According to r²SCAN, TiNbN2 (titanium niobium nitride) (P4/mmm, #123) has a calculated density of 6.90 g/cm³, a formation energy with respect to competing phases of 119 meV/atom, an E_coh of 6.69 eV atom⁻¹ and an electronic DOS g(EF) of 0.44 per eV per atom.

At the r²SCAN level, CoAl7O12 (R-3) shows a modulus of rigidity of 164 GPa and a modulus of elasticity of 406 GPa.

At the r2SCAN+rVV10 level, MgIn2SnAs4 (I-4) shows a computed electronic band gap of 0.47 eV.

At the r2SCAN+rVV10 level, CsLiCdTe2 (Cccm) shows a formation energy from the elements of -1.06 eV atom⁻¹.

At the r²SCAN level, intermetallic ZrTi2Co3 (P4/mmm, #123) shows a net magnetization of 0.47 μB per atom.

At the r2SCAN+rVV10 level, CuSn2Sb3 (copper tin antimonide) (Cc, #9) shows a formation energy from the elements of 0.03 eV atom⁻¹.

At the r²SCAN level, RbBS2 (R-3c, #167) shows a bulk elastic modulus of 16 GPa.

At the an estimate of Ce³⁺'s light (PBEsol ΔSCF and a learned potential's force constants, scaled to measurement) level, CaAlO(BO3) (Ccc2, #37) shows an estimated Eem (Ce³⁺, 5d→4f) of 3.53 eV.